Computed values

r2SCAN+rVV10 shifted to the HSE06 gap predicts that trigonal LiTlOsCl₆ (space group P-31c, trigonal) has a n_∞ of 2.13, a high-frequency dielectric constant of 4.54, a n at 589 nm of 2.16, a long-wavelength refractive-index anisotropy of 0.011, a Δn(589 nm) of 0.494 and a direct optical absorption onset E_onset at 1 μm⁻¹ of 1.61 eV. r2SCAN+rVV10 shifted to the HSE06 gap gives monoclinic SbOF (space group P2₁/c, monoclinic) a n_∞ of 2.05, a high-frequency dielectric constant of 4.19, a n at 589 nm of 2.12, a long-wavelength refractive-index anisotropy of 0.171, a Δn(589 nm) of 0.195 and an Abbe number V_d of 21. r2SCAN+rVV10 shifted to the HSE06 gap predicts that monoclinic AlBr₃ (space group C2/m, monoclinic) has a n_∞ of 1.94, a high-frequency dielectric constant of 3.76, a n at 589 nm of 1.98, a long-wavelength refractive-index anisotropy of 0.046, a Δn(589 nm) of 0.052 and an Abbe number V_d of 34. r2SCAN+rVV10 shifted to the HSE06 gap gives AmBrCl (space group Pnma) a n_∞ of 2.15, a high-frequency dielectric constant of 4.61, a n at 589 nm of 2.28, a long-wavelength refractive-index anisotropy of 0.022, a Δn(589 nm) of 0.037 and a direct optical absorption onset E_onset at 1 μm⁻¹ of 2.41 eV. r2SCAN+rVV10 shifted to the HSE06 gap gives monoclinic Tl₂Sn₂S₃ (space group C2/c, monoclinic) a n_∞ of 3.22, a high-frequency dielectric constant of 10.4, a n at 589 nm of 4.11, a long-wavelength refractive-index anisotropy of 0.238, a Δn(589 nm) of 0.595 and a direct optical absorption onset E_onset at 1 μm⁻¹ of 1.40 eV. r2SCAN+rVV10 shifted to the HSE06 gap predicts that orthorhombic Rb₂LiInAs₂ (space group Ibam, orthorhombic) has a n_∞ of 2.69, a high-frequency dielectric constant of 7.24, a n at 589 nm of 3.20, a long-wavelength refractive-index anisotropy of 0.175, a Δn(589 nm) of 0.184 and a direct optical absorption onset E_onset at 1 μm⁻¹ of 1.66 eV. r2SCAN+rVV10 shifted to the HSE06 gap gives PaSnBr6 (space group C2/m) a n_∞ of 1.96, a high-frequency dielectric constant of 3.83, a n at 589 nm of 2.01, a long-wavelength refractive-index anisotropy of 0.107, a Δn(589 nm) of 0.123 and an Abbe number V_d of 25. r2SCAN+rVV10 shifted to the HSE06 gap gives C44H22F4N4 (space group P-1) a n_∞ of 2.39, a high-frequency dielectric constant of 5.73, a n at 589 nm of 1.20, a long-wavelength refractive-index anisotropy of 0.667, a Δn(589 nm) of 2.452 and a direct optical absorption onset E_onset at 1 μm⁻¹ of 0.82 eV. r2SCAN shifted to the HSE06 gap predicts that beta-Si₃N₄ has a n_∞ of 1.95, a high-frequency dielectric constant of 3.82, a n at 589 nm of 1.98, a long-wavelength refractive-index anisotropy of 0.014, a Δn(589 nm) of 0.014 and an Abbe number V_d of 55. When it is measured, the refractive index is 2.02 (β, single crystal, at 589 nm, in the basal plane, immersion) and the electronic permittivity is 4. r2SCAN shifted to the HSE06 gap predicts that tetragonal ZnGa₂S₄ (space group P-42m, tetragonal) has a n_∞ of 2.34, a high-frequency dielectric constant of 5.47, a n at 589 nm of 2.44, a long-wavelength refractive-index anisotropy of 0.016, a Δn(589 nm) of 0.017 and an Abbe number V_d of 18. r2SCAN shifted to the HSE06 gap gives Sr2YAgS4 (space group P2/m) a n_∞ of 2.29, a high-frequency dielectric constant of 5.23, a n at 589 nm of 2.40, a long-wavelength refractive-index anisotropy of 0.053, a Δn(589 nm) of 0.073 and a direct optical absorption onset E_onset at 1 μm⁻¹ of 3.07 eV. r2SCAN+U shifted to the HSE06 gap predicts that rhombohedral La₂CoGaO₆ (space group R-3, rhombohedral) has a n_∞ of 2.21, a high-frequency dielectric constant of 4.90, a n at 589 nm of 2.28, a long-wavelength refractive-index anisotropy of 0.039, a Δn(589 nm) of 0.042 and an Abbe number V_d of 25. r2SCAN shifted to the HSE06 gap predicts that monoclinic CaWO₄ (space group P2/c, monoclinic) has a n_∞ of 2.04, a high-frequency dielectric constant of 4.15, a n at 589 nm of 2.08, a long-wavelength refractive-index anisotropy of 0.105, a Δn(589 nm) of 0.114 and an Abbe number V_d of 32. As measured, CaWO4 (I41/a) has a refractive index of 1.92 (at 430 nm). As measured, CaWO4 (scheelite, I41/a) has an electronic permittivity of 3.65 (in the basal plane) and a size of the birefringence of 0.016 (at 589 nm, natural). r2SCAN+rVV10 shifted to the HSE06 gap gives orthorhombic Ba₂CdSe₃ (space group Pnma, orthorhombic) a n_∞ of 2.38, a high-frequency dielectric constant of 5.64, a n at 589 nm of 2.54, a long-wavelength refractive-index anisotropy of 0.025, a Δn(589 nm) of 0.031 and a direct optical absorption onset E_onset at 1 μm⁻¹ of 2.67 eV. r2SCAN+rVV10 shifted to the HSE06 gap predicts that LiTlThSe3 (space group Cmcm) has a n_∞ of 2.62, a high-frequency dielectric constant of 6.86, a n at 589 nm of 2.85, a long-wavelength refractive-index anisotropy of 0.134, a Δn(589 nm) of 0.174 and an Abbe number V_d of 8.7. r2SCAN shifted to the HSE06 gap predicts that FeTh2Se5 (space group C2/c) has a n_∞ of 2.92, a high-frequency dielectric constant of 8.50, a n at 589 nm of 3.35, a long-wavelength refractive-index anisotropy of 0.111, a Δn(589 nm) of 0.252 and a direct optical absorption onset E_onset at 1 μm⁻¹ of 2.08 eV.